Computed values

Sn3Ge3N8 (P-6) (+3% biaxial strain in the (0001) plane) was studied in PET-MAD-S 1.6 (machine-learned potential), where its strain energy E_s equals 21.48 meV atom⁻¹ and its average in-plane normal stress (+ tensile, − compressive) equals 8.053 GPa.
Within HSE06@PBE, ZnMgO2 (R3m) (+2.4% uniaxial strain along [11-20], other dimensions held) is found to have a calculated lowest direct band-gap energy E_dir of 3.229 eV. As measured, ZnMgO2 (alloy, P63mc) has a band gap of 4.5 eV (film).
AlBAs2 (P3m1) was studied in rVV10, where its DOS within ~0.2 eV of E_F equals 0.318 states/eV per atom.
ZnCd3Se4 (P3m1) was studied in PBEsol, where its electron effective mass equals 0.05 m_e.
Within PBEsol, SnPbGeSi (Pmm2) (-3% biaxial strain in the (001) plane) is found to have a first-shell Pb bond distance (max.) of 2.688 Å and an out-of-plane strain ε_⊥ for the (001) orientation of 2.947 %.
Within PBEsol, Sb3N5 (Cmcm) is found to have an electron effective mass of 0.10 m_e.
SnGeO4 (Cc) (on the lattice of SnSiO4) was studied in PBE, where its ⟨d_NN⟩ equals 1.817 Å and its average nearest-neighbor distance at the 4-coordinate Ge site equals 1.755 Å.
Within PBEsol, SnSiO4 (Cmmm) (-1.6% uniaxial strain along [100]) is found to have an ε_s of 13.5.
Al4GaYN6 (Cm) (+3% biaxial strain in the (100) plane) was studied in PBE, where its calculated E_gap equals 2.45 eV.
Within PBE, Ag2Au5 (R-3m) (+1.5% biaxial strain in the (0001) plane, other dimensions held) is found to have a DOS within ~0.2 eV of E_F of 0.293 states/eV per atom, a strain energy E_s of 6.857 meV atom⁻¹ and an average in-plane normal stress (+ tensile, − compressive) of 3.918 GPa.
NiFe7 (P-6m2) was studied in PBEsol, where its cell volume per atom equals 9.9 Å³/atom.
Within MACE-MPA-0 (machine-learned potential), InSc3O6 (R3) is found to have a cell volume per atom of 12.3 Å³/atom.
Sn3TiS4Te4 (C2/m) was studied in LAK (remark: doubtful: it includes the strain energy of another functional's geometry), where its ΔH_f equals -0.44 eV atom⁻¹.
Within MACE-MPA-0 (machine-learned potential), TaY2PO8 (Cm) is found to have a cell volume per atom of 11.9 Å³/atom.
Within GW (G0W0 from PBEsol), orthorhombic germanium(II) selenide is found to have a calculated lowest direct band-gap energy E_dir of 1.173 eV. In experiments on it, the smallest direct gap is 1.21 eV (orthorhombic layered, 300 K, photoreflectance).
Within PBEsol, InGaGe (P63/mmc) is found to have a ΔH_f of 0.14 eV atom⁻¹.
rocksalt calcia (Fm-3m) was studied in PET-OMAD-S (machine-learned potential), where its B_0 equals 110 GPa. As measured, it has a bulk modulus of 105.9 GPa (polycrystal, 298 K, adiabatic).
In3PAsSb (Cm) (+0.75% biaxial strain in the (001) plane) was studied in PBE, where its strain energy E_s equals 0.836 meV atom⁻¹ and its average in-plane normal stress (+ tensile, − compressive) equals 0.587 GPa.
Within PBE, Li4Cl3Br (Cmmm) (-3% uniaxial strain along [100]) is found to have a first-shell Cl bond distance (max.) of 2.650 Å and a mean lateral strain ε_lat of 0.727 %.
Within PBE, FeRuBi2O6 (R3) (+1.5% uniaxial strain along [0001]) is found to have a DOS within ~0.2 eV of E_F of 0.672 states/eV per atom, a spin polarization P close to the Fermi level of 41.85 %, a maximum local spin moment of 3.489 μ_B, a strain energy E_s of 0.432 meV atom⁻¹ and a uniaxial stress (tension positive) of 0.920 GPa.
Ba3Cd2As4 (C2/m) (-1.2% uniaxial strain along [010]) was studied in PBE, where its cell volume per atom equals 30.6 Å³/atom. In experiments on unstrained Ba3Cd2As4 (C2/m), the volume is 29.56 Å³/atom (296 K, diffraction).
Within PBEsol, Mg3S2Se (P3m1) is found to have a calculated density of 2.524 g/cm^3, a ⟨d_NN⟩ of 2.464 Å, an a-axis lattice constant of 4.059 Å, a lattice parameter c of 9.960 Å and an average nearest-neighbor distance at the 4-coordinate Mg site of 2.488 Å.
MgCaAsI (Pmm2) (+2% biaxial strain in the (001) plane) was studied in PBEsol (remark: without LO-TO splitting), where its ω_max(Γ) equals 326 1/cm.
NbSi2C2Sn (Imm2) (at 3 GPa) was studied in LDA, where its cell volume per atom equals 14.2 Å³/atom.
Within PBE, OsFeSr2O6 (P4/mmm) is found to have a magnetic moment per atom of 0.53 μB/atom.
Ni9EuSi4 (I4/mcm) was studied in PBE+U, where its ΔH_f equals -0.52 eV atom⁻¹.
Zr2SrBaO6 (Amm2) was studied in SevenNet-l3i5+D3(BJ) (machine-learned potential), where its cell volume per atom equals 14.9 Å³/atom.
Within PBE, SnGeTe2 (C2/m) (-1.5% biaxial strain in the (100) plane) is found to have a cell volume per atom of 29.7 Å³/atom.
Within PBE, TiHfPb2O6 (I4/m) (+3% uniaxial strain along [100], other dimensions held) is found to have a strain energy E_s of 8.570 meV atom⁻¹ and a uniaxial stress (tension positive) of 7.028 GPa.
TaAg2SbO6 (R-3) was studied in PBEsol, where its electron effective mass equals 0.29 m_e.
Within PBE, lithium hexachloroniobate (LiNbCl6) (R-3) is found to have a θ_D from the mean sound velocity of 214.3 K.
Within PBEsol, Cu7Ni (Fm-3m) is found to have an a-axis lattice constant of 7.102 Å, a calculated density of 9.338 g/cm^3, a ⟨d_NN⟩ of 2.511 Å, a shortest Ni nearest-neighbour distance of 2.511 Å and a first-shell Ni bond distance (max.) of 2.511 Å.